Simulation summary

When YScGa4N6 (space group Cm) is calculated with LDA, the computed direct band gap is 2.771 eV. We ran LDA on Na2WO4 (space group Fd-3m) (-3% [111] uniaxial strain) and found that its computed direct band gap is 4.924 eV. When NaBiZr2O6 (space group R3) ((10-10)-plane biaxial strain: +1%) is calculated with HSE06@PBE, the computed direct band gap is 4.636 eV. We ran HSE06 on B5P3As2 (space group R3m) (-1.5% [0001] uniaxial strain) and found that its computed direct band gap is 3.511 eV. We ran HSE06@PBE on SnSi3 (space group P-4m2) and found that its computed direct band gap is 1.006 eV. When Al2CS (space group R3m) ((0001)-plane biaxial strain: -2.4%) is calculated with HSE06@PBE, the computed direct band gap is 2.679 eV. We ran HSE06@PBE on Zn2STe (space group P3m1) (-0.75% uniaxial strain along [1-100]) and found that its computed direct band gap is 1.036 eV. When SnSi3Ge4 (space group P-43m) (-1.5% biaxial strain in the (111) plane) is calculated with B3PW91, the computed direct band gap is 1.295 eV. We ran HSE06@PBE on Al3GaN4 (space group Pm-3m) and found that its computed direct band gap is 3.233 eV. Measurements on Al0.75Ga0.25N (alloy, wurtzite, P63mc) find a band gap of 5.25 eV (film, 300 K, deep-UV photoluminescence). We ran PBE+D3(BJ) on AlB5As6 (space group P-62m) and found that its computed direct band gap is 0.469 eV. We ran HSE06@PBE on defect chalcopyrite ZnIn2Te4 ((001)-plane biaxial strain: -0.8%) and found that its computed direct band gap is 1.432 eV. Measurements on unstrained ZnIn2Te4 (I-4) find a smallest direct gap of 1.87 eV (reflectivity). We ran WC on hexagonal La2O3 (space group P-3m1) and found that its computed direct band gap is 3.857 eV. When La2O3 (C-form, Ia-3) is measured, the optical gap is 5.6 eV (film, onset of strong absorption, UV absorption edge). When Ga2AlN3 (space group P3m1) (ordering with P3m1 symmetry, 33% of pairs unlike) is calculated with HSE06, the computed direct band gap is 3.784 eV. Measurements on Ga2AlN3 (alloy, P63mc) find a band gap of 4.09 eV (film, photoluminescence peak). When BiScO3 (space group R-3c) is calculated with HSE06, the computed direct band gap is 3.024 eV. When GeSi3O8 (space group C2) (+4.5% (001) biaxial strain, out-of-plane dimension fixed) is calculated with PBE, the computed direct band gap is 4.356 eV. When BeCd2PbSe4 (space group Pmm2) is calculated with HSE06@PBE, the computed direct band gap is 1.978 eV. We ran HSEsol on monoclinic NiP2 (space group C2/c) and found that its computed direct band gap is 1.486 eV. Experiment gives it a band gap of 0.5 eV (monoclinic, polycrystal, thermal gap, extrapolated to 0 K, resistivity versus temperature). We ran HSE06@PBE on W2Mo2Se7Te (space group Pm) ((100)-plane biaxial strain: -1.5%) and found that its computed direct band gap is 1.574 eV. We ran HSE06@PBE on BaCaHf2O6 (space group Pm) (+1.5% [010] uniaxial strain) and found that its computed direct band gap is 5.597 eV. We ran PBE on Ge2SbAsTe5 (space group P3m1) and found that its computed direct band gap is 0.262 eV. When YSc2In2N5 (space group Imm2) (+2% biaxial strain in the (001) plane, other dimensions held) is calculated with r²SCAN+D3(BJ)+SOC, the computed direct band gap is 1.485 eV. When InB7N8 (space group Cmm2) (pressurized to 2 GPa) is calculated with HSE06@PBE, the computed direct band gap is 4.088 eV. When Na3As-type K3As (space group P6_3/mmc) is calculated with PBE (remark: doubtful: the gap is so narrow that the bands may be crossed or inverted), the computed direct band gap is 0.159 eV. We ran rVV10 on WCr3O12 (space group Pm) and found that its computed direct band gap is 1.337 eV. When HgMg3S3Se (space group P3m1) is calculated with GW (G0W0@PBE), the computed direct band gap is 2.152 eV. We ran LDA on ScBN2 (space group C2/m) (on the lattice of AlBN2) and found that its computed direct band gap is 0.797 eV. When NaBiHf2O6 (space group I-42m) is calculated with HSE06@PBE, the computed direct band gap is 3.673 eV. When NaLaTi2O6 (space group P4/mmm) is calculated with HSE06, the computed direct band gap is 3.618 eV. When AlBN2 (space group P-4m2) ((100)-plane biaxial strain: +2%) is calculated with HSE06@PBE, the computed direct band gap is 4.321 eV. When W3MoO12 (space group P4) (+1.5% biaxial strain in the (001) plane) is calculated with HSE06@PBE, the computed direct band gap is 1.772 eV. When Ba3SrTaNbS9 (space group P3m1) is calculated with HSE06@PBE, the computed direct band gap is 1.526 eV. When a sheet of In3Al2GaSe6 (+2.25% uniaxial strain along a shortest lattice vector) is calculated with HSE06@PBE, the computed direct band gap is 2.312 eV.